Simulation summary

Within HISS, tetragonal ScZrGe(0 0 1) surface in #129 (7.5 Å film) is found to have a work function Φ of 3.01 eV.
Cu substituting for Ni in BaNi2Al9 in P6/mmm (1 in 4) was studied in TM (remark: doubtful: it includes the strain energy of another functional's geometry), where its substitution energy E_sub equals 1.56 eV.
Within PBEsol, a neutral N monovacancy (V(N)) (next to 1 Cr and 5 Nb) in tetragonal Nb2CrRuN2 in #99 (24-atom cell, from the pure elements) is found to have an E_f of 2.56 eV.
triclinic InSnSe3(0 0 1) surface in #2 (7.2 Å film) was studied in HSE06, where its electron affinity χ equals 3.33 eV.
Within PBEsol, the (10-10) surface of ZrTiN2 in P-3m1 (9.0 Å film) is found to have a work function Φ of 3.80 eV.
A neutral Na vacancy (site 1 of 2) in Na2NiVF7 in Imma (44-atom cell) was studied in r²SCAN+rVV10 (remark: not the ground state), where its calculated largest energy gap near the Fermi level equals 0.733 eV and its calculated energy of the lowest unoccupied state relative to the highest occupied state equals 0.000 eV.
A substitutional In impurity at the Ca site (In(Ca)) in brownmillerite dicalcium aluminate (1 in 8) was studied in r2SCAN, where its net magnetic moment of the simulation cell (spin only) equals 1 μB and its largest on-site spin moment equals 0.259 μB.
The (100) surface of Sr2Sc2Bi2S in I4/mmm (4.9 Å film) was studied in PET-MAD-S 1.6 (machine-learned potential), where its surface energy γ equals 0.69 J m⁻².
trigonal Ni2CuAl2(11-20) surface in #156 (5.9 Å film) was studied in r²SCAN+rVV10, where its surface energy γ equals 1.94 J m⁻².
Within rev-vdW-DF2, a neutral N interstitial in Mg9In2Sn in P4/mmm (24-atom cell) is found to have an electronic density of states near the Fermi level (within about 0.4 eV) of 0.402 states/eV per atom.
orthorhombic Mg7ZnSeTe7 in #25 was studied in HSE06, where its formation energy per atom equals -1.02 eV/atom.
Within r2SCAN, tetragonal Ti2Pd2InBi(1 1 0) surface in #122 (4.4 Å film) is found to have an electron affinity χ of 4.06 eV.
Within DD-r²SCANH, a substitutional Sn impurity at the Sb site (Sn(Sb)) in rhombohedral Fr3K2AgSb2 in #166 (1 in 8) (remark: doubtful) is found to have a calculated largest energy gap near the Fermi level of 0.745 eV and a calculated energy of the lowest unoccupied state relative to the highest occupied state of 0.745 eV.
A substitutional Ti impurity at the Sc site (Ti(Sc)) (site 1 of 3) in tetragonal ordered Sc0.5Al0.5N in #99 (1 in 12) was studied in PBEsol, where its substitution energy E_sub equals 0.13 eV.
rhombohedral Ba2AuP(11-20) surface in #160 (4.6 Å film) was studied in HISS+SOC, where its calculated smallest valence-to-conduction band gap at the same k-point equals 1.741 eV.
A substitutional Pb impurity at the Sn site (Pb(Sn)) in trigonal Nb6FeSn2 in #157 (1 in 6) was studied in HSE06, where its electronic density of states near the Fermi level (within about 0.4 eV) equals 0.526 states/eV per atom.
A substitutional C impurity at the N site (C(N)) (site 2 of 4) in tetragonal Ga6AlN7 in #119 (7.14% C) was studied in LDA, where its calculated largest energy gap near the Fermi level equals 1.646 eV and its calculated energy of the lowest unoccupied state relative to the highest occupied state equals 0.000 eV.
Within HSE06, rhombohedral AgCrTe2(11-20) surface in #166 (7.9 Å film) is found to have a largest on-site spin moment of 3.627 μB.
Within LDA, hexagonal Co3Pd2 in #187 is found to have an electronic density of states near the Fermi level (within about 0.4 eV) of 1.141 states/eV per atom, a spin polarization ratio near the Fermi energy of -49.35 % and a largest on-site spin moment of 1.939 μB.
Within PBEsol, tetragonal ordered Zr0.8Ti0.2C(1 1 0) surface in #139 (9.2 Å film) is found to have an electronic density of states near the Fermi level (within about 0.2 eV) of 0.175 states/eV per atom.
Within PBEsol, monoclinic FeNi4(1 0 0) surface in #12 (10.7 Å film) is found to have a surface energy γ of 2.71 J m⁻².
Within r2SCAN, a neutral La vacancy (next to 8 Si and 4 Zn) in LaZnSi in I-4m2 (30-atom cell) is found to have an average outward displacement of the defect's nearest neighbors of 0.031 Å and a greatest distance moved by any host atom of 0.078 Å.
A substitutional Al impurity at the Mg site (Al(Mg)) in tetragonal MgIn2GeN4 in #121 (1 in 5) was studied in r2SCAN, where its calculated largest energy gap near the Fermi level equals 1.134 eV and its calculated energy of the lowest unoccupied state relative to the highest occupied state equals 0.000 eV.
Within PBEsol+DMFT, MnNi5P in P4/mmm is found to have a largest paramagnetic-state d-shell local moment at long times of 3.642 μB and a highest instantaneous on-site magnetic moment of the d electrons of 3.783 μB.
hexagonal VCu2(10-10) surface in #191 (14.3 Å film) was studied in PBEsol, where its electronic density of states near the Fermi level (within about 0.2 eV) equals 0.807 states/eV per atom.
Within r2SCAN, a neutral Zr monovacancy (V(Zr)) in monoclinic ordered Zr0.5Ti0.5Au3 in #12 (32-atom cell, from the pure elements) is found to have an E_f of 2.66 eV.
Within MACE-MPA-0 (machine-learned potential), orthorhombic NbNi2 in #63 is found to have a lowest Γ-point phonon frequency excluding acoustic modes (imaginary reported as negative) of 66.62 cm^-1.
Within PBEsol, a substitutional Ga impurity at the Zn site (Ga(Zn)) in hexagonal La6CoZn2 in #189 (1 in 6) is found to have an electronic density of states near the Fermi level (within about 0.4 eV) of 1.168 states/eV per atom.
Neutral antisite Ga on the In sublattice (Ga(In)) in trigonal InGa3P2As2 in #156 (32-atom cell, from the pure elements) was studied in HSE06 (remark: doubtful: it includes the strain energy of another functional's geometry), where its E_f equals -0.41 eV.
Within r2SCAN, a neutral Zr interstitial in HfZr3Ti4N4 in Pm (24-atom cell) (remark: doubtful: the average over energy may be far from the value at the Fermi level itself, and can even change the other way) is found to have an electronic density of states near the Fermi level (within about 0.4 eV) of 0.476 states/eV per atom.
Within PBEsol, monoclinic NaO4I in #15 (remark: doubtful: it relaxed to a cell whose proportions differ from the given one's by over 8%) is found to have an atomic volume of 13.9 Å³ per atom. Experimentally, NaO4I (I41/a) has a volume of 14.18 Å³/atom (diffraction).
Within r2SCAN, tetragonal Ca2Pd3NiAs4 in #115 is found to have a length of lattice vector a of 4.279 Å and a cell parameter along the c axis of 10.12 Å.